Computed values

calcium magnesium selenide (Ca2MgSe3) in Immm was studied in HSE06 hybrid DFT, where its calculated band gap equals 3.2 eV.
D022 vanadium trialuminide (+0.5% (110) biaxial strain) was studied in AM05, where its calculated band gap equals 0.0 eV.
Ba2AlTaO6 (barium aluminum tantalate) in Fm-3m was studied in DD-PBE0, where its calculated band gap equals 5.5 eV.
ordered Na2Al0.5In0.5I3 in C2/m was studied in HSE06 hybrid DFT, where its calculated band gap equals 2.7 eV.
ordered MoS1.2Se0.8 in Cm was studied in rVV10, where its calculated band gap equals 0.8 eV.
Pb6SiO8 in F-43m was studied in r2SCAN meta-GGA, where its calculated band gap equals 2.6 eV.
GaAl2N2Sb in I-4m2 (on the lattice of GaAl2N2As) was studied in MS1, where its calculated band gap equals 0.0 eV.
CdI2-type palladium ditelluride (uniaxial [11-20] strain of -2%) was studied in HSE06 hybrid DFT, where its calculated band gap equals 0.0 eV. As measured, unstrained PdTe2 (P-3m1) has a band gap of 0 eV (a metal, no gap).
zinc tin lead antimonide (Zn2SnPbSb4) in I-4 was studied in HSE06 hybrid DFT, where its calculated band gap equals 0.0 eV.
Within HSE06 hybrid DFT, magnesium cadmium zinc oxide (MgCdZnO3) in P-3m1 is found to have a calculated band gap of 2.7 eV.
ordered Mg0.2Zn0.8Se0.4Te0.6 in I-4m2 (in the MgCd4Se2Te3 lattice) was studied in HSE06 hybrid DFT, where its calculated band gap equals 1.5 eV.
Within DFT (PBEsol), Lu2OSeF2 in R-3m (in the La2OSeF2 lattice) is found to have a calculated band gap of 1.7 eV.
Within HSE06 hybrid DFT, Ba2Mg2As2O in P63/mmc (on the lattice of Ba2Mg2Sb2O) is found to have a calculated band gap of 1.5 eV.
ordered GaAs0.4Sb0.6 in Imm2 was studied in r2SCAN+rVV10, where its calculated band gap equals 0.2 eV.
Within TPSSh, potassium lithium telluride (KLiTe) in P-6m2 is found to have a calculated band gap of 2.9 eV.
barium copper cadmium sulfide (Ba2Cu2Cd2S5) in C2/m was studied in HSE06 hybrid DFT, where its calculated band gap equals 2.2 eV. When it is measured, the band gap is 2.21 eV (UV-vis diffuse reflectance).
Within HSE06 hybrid DFT, SbNO in P3_2 is found to have a calculated band gap of 2.3 eV.
Within optB86b-vdW, CaHAs in Pnma is found to have a calculated band gap of 0.4 eV.
Within r2SCAN meta-GGA, strontium palladium platinum arsenide (Sr2PdPtAs2) in Pc is found to have a calculated band gap of 0.0 eV.
magnesium cobalt manganese oxide (Mg3CoMn6O16) in P3m1 was studied in HSE06 hybrid DFT (remark: not the ground state), where its calculated band gap equals 2.6 eV.
Within HSE06 hybrid DFT, magnesium zirconium nitride (MgZrN2) in R-3m (under biaxial strain of +2% in the (0001) plane, other dimensions fixed) is found to have a calculated band gap of 2.1 eV.
Within DD-r2SCANH, wurtzite zinc oxide in P6_3mc (+0.8% (10-10) biaxial strain) is found to have a calculated band gap of 2.7 eV. When unstrained ZnO (P63mc) is measured, the band gap is 3.2 eV (bulk).
Ag2GeTe2Se in Cmc21 (on the lattice of Ag2GeTe2S) was studied in HSEsol, where its calculated band gap equals 0.8 eV.
Within GW (G₀W₀@r2SCAN), GeSi5C6 in P31m (on the lattice of SnSi5C6) is found to have a calculated band gap of 3.3 eV.